Calculated properties

Compound  Symmetry  Theory  Remark  top zone-centre optical mode [1/cm]  expt.
YAG (Y₃Al₅O₁₂)  -  MS2  without LO-TO splitting  861  highest zone-centre phonon 857 cm⁻¹ (garnet, powder, 300 K, Raman spectroscopy)
CoTiO3  R-3  PBE+U  without LO-TO splitting  667  highest zone-centre phonon 693 cm⁻¹ (ilmenite, single crystal, 300 K, polarized Raman scattering)
wurtzite CdS  No. 186  vdW-DF3-opt2  without LO-TO splitting  290  CdS (F-43m): highest zone-centre phonon 246 cm⁻¹ (film, 4.1 nm, 100 K, in situ resonant Raman)
1T-VSe₂  -  LAK  without LO-TO splitting  292  -
CsCl-type CsBr  Pm-3m  PET-OMat, harmonic, on a structure that the potential relaxed and DFT didn't  without LO-TO splitting  55  highest zone-centre phonon 76.39 cm⁻¹ (measured phonon dispersion)
cubic SrTiO₃  No. 221  DFT (PBE)  without LO-TO splitting  509  highest zone-centre phonon 546.1 cm⁻¹ (cubic perovskite, single crystal, 300 K, FTIR reflectivity)
cubic CaF₂  -  r²SCAN+D4  without LO-TO splitting  331  highest zone-centre phonon 323 cm⁻¹ (fluorite, single crystal, 300 K, Raman spectroscopy)
Eu1 Ge1 K1 S4  No. 4  AM05  without LO-TO splitting  399  -